Q: What does PET-OMat-S (machine-learned potential) give for a S-on-P substitution (site 3 of 4) in Al3 As3 In4 P4 (Cm) (1 in every 12 substituted)?
A: The ΔE_sub is -0.29 eV.

Task: estimate the PBEsol result for the (001) face of Mn1 S3 Zr1 (P2_1/m) (thickness t = 14.4 Å).
Answer: surface energy per unit area 0.48 J/m²

Task: estimate the PBEsol+DMFT result for the (110) face of Co1 In1 Ir1 Sc1 (F-43m) (thickness t = 8.9 Å).
Answer: long-time d-shell moment in the paramagnet (maximum over sites) 0.641 Bohr magnetons, largest instantaneous d-shell magnetic moment 1.511 Bohr magnetons and mass enhancement factor 1.638

Task: estimate the r2SCAN result for a Ni-on-Cu substitution in Cu1 Ga5 (I4/mcm) (1 in every 4 substituted).
Answer: N(E) within ~0.4 eV of E_F 0.257 states/eV per atom

Q: What does GAM give for the (10-10) face of In1 Ru1 Zr6 (R-3) (thickness t = 11.7 Å)?
A: The E_vac − E_F is 3.46 eV.

Q: What does r2SCAN give for neutral antisite Ga on the N sublattice (next to 1 B) in B1 Ga2 N3 (Imm2) (calculated in a cell of 30 atoms)?
A: The computed largest energy gap near the Fermi level is 1.155 eV and the computed energy gap between occupied and unoccupied states is 1.155 eV.

Task: estimate the PET-MAD-S 1.6 (machine-learned potential) result for a neutral H interstitial defect in Ba1 Ca4 Zn1 (P4/mmm) (24-atom simulation cell, with respect to the elemental phases).
Answer: ΔE_f -0.85 eV

Q: What does PBEsol+SOC give for Zn substituting for Co in CsCo2Se2 (I4/mmm) (10% Zn) (remark: doubtful: the result may owe much to the strain of another method's geometry)?
A: The total magnetization of the cell is 19.67 Bohr magnetons, the maximum local spin moment is 1.903 Bohr magnetons and the maximum on-site orbital magnetic moment (absolute value) is 0.108 Bohr magnetons.

Q: What does mBEEF give for the (11-20) surface of LiBaBi (P63/mmc) (12.4 Å film)?
A: The computed E_g is 0.59 eV.

Q: What does r²SCAN+SOC give for a neutral C vacancy (site 1 of 3) in HfTi3Mo4C8 (P2/m) (32-atom cell, from the pure elements) (remark: doubtful: it includes the strain energy of another functional's geometry)?
A: The ΔE_f is -0.16 eV.

Task: estimate the RPA@r²SCAN result for Fe4Si7Ge (Imm2).
Answer: ΔE_mix vs. P42/mnm FeGe2 and P42/mnm FeSi2 11.69 meV per atom

Q: What does HSE06 give for a F-on-O substitution (site 7 of 8) in Ge2 Hf1 O8 Ti1 (Pm) (1 in every 32 substituted)?
A: The unit cell dimension a is 4.549 Å, the unit-cell parameter b is 2.997 Å, the unit-cell parameter c is 9.162 Å, the mean dopant-site bond length (CN = 3) is 2.165 Å and the volumetric strain based on volume per atom is 0.741 %.

Task: estimate the optB86b-vdW result for a neutral S vacancy (site 2 of 3) in a sheet of Hf2 Pt1 S3 Se3 (calculated in a cell of 27 atoms).
Answer: computed energy gap between occupied and unoccupied states 0.267 eV

Q: What does PBEsol give for the (010) face of Co1 Fe2 Pt3 (Cmmm) (thickness t = 17.0 Å)?
A: The surface energy per unit area is 2.54 J/m².

Q: What does HSE12s+SOC give for the (100) surface of YNi2Al2 (I4/mmm) (7.9 Å film) (remark: doubtful: it includes the strain energy of another functional's geometry)?
A: The surface energy per unit area is 1.56 J/m².

Task: estimate the PBEsol+DMFT result for the (100) surface of CsCo2S2 (I4/mmm) (7.4 Å film).
Answer: long-time d-shell moment in the paramagnet (maximum over sites) 0.542 Bohr magnetons, largest instantaneous d-shell magnetic moment 1.516 Bohr magnetons and mass enhancement factor 1.619

In the lab, undoped Mg2Ge (antifluorite, Fm-3m) shows a band gap of 0.54 eV (298 K).
Q: What does r2SCAN give for Li substituting for Mg in antifluorite Mg2Ge (Fm-3m) (1 in 32)?
A: The computed largest energy gap near the Fermi level is 0.462 eV and the computed energy gap between occupied and unoccupied states is 0.000 eV.

Q: What does r2SCAN give for a Pb-on-P substitution in Mg2 N3 P1 (Cmc2_1) (1 in every 8 substituted)?
A: The ΔE_sub is 8.22 eV.

Task: estimate the PET-OMat-S (machine-learned potential) result for a Zn-on-Mn substitution (site 2 of 2) in Cr1 Mn3 S6 (R-3) (1 in every 9 substituted).
Answer: ΔE_sub 0.70 eV

Task: estimate the r²SCAN+rVV10 result for a neutral Ni vacancy in Na4 Ni1 O6 Te1 (P-1) (48-atom simulation cell, with respect to the elemental phases) (remark: doubtful: it includes the strain energy of another functional's geometry).
Answer: ΔE_f 4.10 eV

Q: What does r²SCAN+rVV10 give for CoTeMoO6 (P21212) (remark: not the ground state)?
A: The computed E_g is 1.57 eV.

Q: What does PBEsol give for Zn substituting for Ni (12-fold site) in Ni7As2Te (I4/mmm) (7.14% Zn)?
A: The N(E) within ~0.4 eV of E_F is 0.730 states/eV per atom.

Q: What does HSE06 give for a (110) thin film of Fe1 Pd2 Zn1 (thickness of about 8 Å, with substitution of the outermost Zn by Ag)?
A: The computed E_g is 0.00 eV.

As measured, Ga1 In1 S3 (P61) has a = 6.631, c = 17.929 Å (single crystal, 100 K, single-crystal X-ray diffraction).
Q: What does HSE06 give for Ga1 In1 S3 (P6_1)?
A: The unit cell dimension a is 6.784 Å and the unit-cell parameter c is 18.12 Å.

Q: What does optPBE-vdW give for the (100) face of Ge2 Ni1 Pd2 V1 (P2_1/m) (thickness t = 18.6 Å)?
A: The E_vac − E_F is 4.76 eV.

Task: estimate the r2SCAN result for a neutral Cl interstitial in Fr2MoOCl5 (I4mm) (36-atom cell) (remark: doubtful: the moment doesn't fit the electron count, so bands are partly filled on this k-mesh).
Answer: total magnetization of the cell 3.66 Bohr magnetons and maximum local spin moment 0.424 Bohr magnetons

Q: What does HSE06 give for the (110) surface of MgGeN2 (I-42d) (6.6 Å film)?
A: The mean nearest-neighbor separation is 1.855 Å, the separation of the film's two opposite outermost atomic planes is 5.274 Å and the min. internuclear distance is 1.732 Å.

Task: estimate the PBEsol result for As1 Ba2 F2 P1 Ru2 (Imma).
Answer: formation energy from the elements -1.95 eV atom⁻¹

Q: What does PBEsol give for La5Ru2Sn (Fmmm)?
A: The unit cell dimension a is 11.17 Å, the unit-cell parameter b is 11.19 Å and the unit-cell parameter c is 14.00 Å.

Q: What does SevenNet-l3i5 (machine-learned potential) give for the (010) face of Al1 In4 P2 Sb3 (Cm) (thickness t = 6.5 Å)?
A: The surface energy per unit area is 0.41 J/m².

Q: What does HSE06 give for a (10-10) thin film of Co5 Fe6 Ni1 (~10 Å thick ({211} of the parent cubic lattice), outermost Fe replaced by Pt)?
A: The N(E) within ~0.2 eV of E_F is 0.266 states/eV per atom, the spin polarization around the Fermi energy is -8.03 % and the maximum local spin moment is 3.427 Bohr magnetons.

Q: What does vdW-DF-cx+U give for CoSeBr (C2/m)?
A: The direction-averaged hole mass m_h (harmonic mean) is 1.539 m0.